Computed values

Calculations on NbIr$_{3}$ [Pm-3m, cubic] with DFT-PBEsol yield a mean atomic volume of 15 Å^3/atom. In experiments on NbIr3 (Pm-3m), the volume is 14.75 Å³/atom (diffraction).

Calculations on orthorhombic YBa$_{2}$Cu$_{3}$O$_{7}$ (+3% [100] uniaxial strain) with DFT-r2SCAN yield a mean atomic volume of 13 Å^3/atom. Measurements on unstrained YBa2Cu3O7 (Pmmm) find a volume of 13.25 Å³/atom (diffraction).

With DFT-PBEsol, we obtain for TiSi$_{2}$O$_{6}$ [C2, monoclinic] a mean atomic volume of 15 Å^3/atom.

Calculations on CoPd$_{3}$Si$_{4}$ [P4mm, tetragonal] with DFT-PBE yield a mean atomic volume of 14 Å^3/atom.

With DFT-r2SCAN, we obtain for La [Im-3m, cubic] a mean atomic volume of 38 Å^3/atom. In the lab, La (Fm-3m) shows a volume of 37.30 Å³/atom (diffraction).

With PET-OMAD-S (machine-learned potential), we obtain for ZrCo$_{6}$Ge$_{6}$ [P6/mmm, hexagonal] a mean atomic volume of 13 Å^3/atom. In experiments on it, the volume is 13.32 Å³/atom (diffraction).

Calculations on HfZrO$_{3}$Se [Pmm2, orthorhombic] with DFT-r2SCAN yield a mean atomic volume of 16 Å^3/atom.

Calculations on W3TiS6Se2 [Imm2] with rev-vdW-DF2 yield a mean atomic volume of 19 Å^3/atom.